Computed values

ZrVSn (space group P4/nmm) was studied in optPBE-vdW, where its density of states within about 0.4 eV of the Fermi level equals 0.634 states/eV per atom.

Within TPSSh, InAlPAs (space group R3m) is found to have a calculated smallest direct gap of 1.956 eV.

Within PET-MAD-S 1.6 (machine-learned potential), SnGe5 (space group Imm2) (under biaxial strain of +4.5% in the (010) plane) is found to have an energy relative to the unstrained cell of 33.88 meV/atom and a mean in-plane stress, positive in tension of 4.691 GPa.

Ge3S2Se3Te (space group P3m1) was studied in PBEsol (remark: doubtful: it includes the strain energy of another functional's geometry), where its energy of formation equals -0.12 eV/atom.

Na2Rh (space group Fm-3m) (at p = 3 GPa) was studied in HSE06 (remark: doubtful: a missing or small moment may come from starting with too little spin, or none), where its density of states within about 0.2 eV of the Fermi level equals 0.317 states/eV per atom and its largest spin moment on one atom equals 0.009 μB.

Within HSE06, α-strontium metasilicate (under biaxial strain of +0.8% in the (100) plane) is found to have a lowest optical phonon at the zone centre (negative if imaginary) of 84.00 cm⁻¹.

ZnMoN2 (space group P63/mmc) (-0.75% biaxial strain in the (10-10) plane) was studied in AM05, where its energy relative to the unstrained cell equals 1.976 meV/atom and its mean in-plane stress, positive in tension equals -4.155 GPa.

Within MACE-MPA-0 (machine-learned potential), lanthanum diselenide (space group Pma2) is found to have a volume of 26.2 Å³/atom.

TiNb2Mo3 (space group P4/mmm) was studied in r²SCAN, where its density of states within about 0.2 eV of the Fermi level equals 1.090 states/eV per atom, its Drude plasma energy (mean over directions) equals 7.263 eV, its Drude plasma energy (in the basal plane) equals 7.515 eV, its Drude plasma energy (along c) equals 6.730 eV, its resistivity times mean free path, ρλ (mean over directions) equals 5.736 10⁻¹⁶ Ω m² and its resistivity times mean free path, ρλ (in the basal plane) equals 5.324 10⁻¹⁶ Ω m².

Within PBEsol, KCuS (space group P-6m2) is found to have a bulk modulus of 48 GPa.

Within r²SCAN, AuAg (space group P-6m2) is found to have a lowest optical phonon at the zone centre (negative if imaginary) of 109.5 cm⁻¹.

L12 MnPt3 (space group Pm-3m) was studied in OFR2, where its density of states within about 0.2 eV of the Fermi level equals 0.756 states/eV per atom, its mean Fermi velocity equals 4.178 10⁵ m/s, its spin polarisation near the Fermi level equals 21.46 % and its largest spin moment on one atom equals 3.844 μB. As measured, MnPt3 (Pm-3m) has an ordered moment of 3.64 μB (Cu3Au type, for Mn).

4H-zinc sulfide (under uniaxial strain of -0.5% in the [0001] direction) was studied in vdW-DF, where its volume equals 21.0 Å³/atom. Measurements on unstrained ZnS (4-layer polytype, P63mc) find a volume of 19.81 Å³/atom (diffraction).

Rb2BaMgSb2 (space group P-4m2) was studied in r²SCAN, where its mean electron mass equals 0.17 m_e.

Tl3VSe3S (space group R3m) was studied in HSE06, where its calculated band gap equals 2.42 eV.

Within PBEsol, Ba2PdAuP2 (space group P-6m2) is found to have a lattice constant a of 4.253 Å, a lattice constant c of 9.262 Å, a density of 7.325 g/cm³, a mean distance to the nearest neighbour of 2.742 Å, a shortest distance from Ba to its first shell of neighbours of 3.315 Å and a longest distance from Ba to its first shell of neighbours of 3.436 Å.

Within PBEsol, KNaAl2Po3Te (space group C2) is found to have a longitudinal speed of sound in a polycrystal of 2.560 km/s, a transverse speed of sound in a polycrystal of 1.441 km/s and an elastic Debye temperature of 151.4 K.

Within r²SCAN, magnesium fluoride (space group Pa-3) (at p = 4 GPa) is found to have a lattice constant a of 4.867 Å, a density of 3.589 g/cm³, a mean distance to the nearest neighbour of 1.988 Å, a shortest distance from Mg to its first shell of neighbours of 1.988 Å, a longest distance from Mg to its first shell of neighbours of 1.988 Å and a change in volume of -3.060 %. Experiment gives MgF2 (sellaite, rutile type, P42/mnm) at ambient pressure a density of 3.177 g/cm³ (291 K, X-ray diffraction).

Within HSE06, SrCaSb (space group I4/mmm) (at p = 4 GPa) is found to have a calculated band gap of 0.39 eV.

NaBrF2 (space group P6_3/mmc) was studied in BEEF-vdW, where its lowest optical phonon at the zone centre (negative if imaginary) equals -53.99 cm⁻¹.

Within LDA, Ca2IrInN (space group P4/mmm) is found to have a density of states within about 0.2 eV of the Fermi level of 0.488 states/eV per atom.

Within HSE06, HgZn4SeTe4 (space group Cm) (+1.5% biaxial strain in the (001) plane) is found to have a lowest optical phonon at the zone centre (negative if imaginary) of 31.15 cm⁻¹.

Within HSE06, CsPbCl3 (space group I4/mcm) (on the lattice of CsPbBr3) is found to have a calculated band gap of 3.31 eV.

KLi2SeCl (space group I4mm) was studied in PBEsol, where its volume equals 22.6 Å³/atom.

Within HSE06, HfPdCuGe2 (space group I-4m2) is found to have an energy of formation of -0.47 eV/atom.

Ru2Pt3Ag (space group P4/mmm) was studied in r2SCAN-L, where its energy of formation equals 0.05 eV/atom.

NaScSe2 (space group P-3m1) was studied in DSH, where its calculated smallest direct gap equals 3.590 eV.

Within HSE06, LaY5Mo2O12 (space group P1) (remark: doubtful) is found to have a mean electron mass of 1.20 m_e.

A15 Mo3Sn (space group Pm-3n) was studied in r2SCAN-L, where its volume equals 16.7 Å³/atom.

Within LDA, Ca2Mg3InZn4 (space group C222) is found to have a density of states within about 0.4 eV of the Fermi level of 0.504 states/eV per atom.

LaYO2H2 (space group P-4m2) was studied in DD-RSH-CAM, where its calculated band gap equals 5.30 eV.

SiGe3S4Se4 (space group P1) was studied in rVV10, where its shear modulus (Hill average) equals 7.91 GPa, its Young's modulus (Hill average) equals 20.65 GPa, its highest zone-centre vibration of the computed cell equals 494.1 cm⁻¹, its energy of mixing from SiSSe and GeSSe in the P21/c structure equals 0.683 meV/atom and its Poisson's ratio (Hill average) equals 0.305.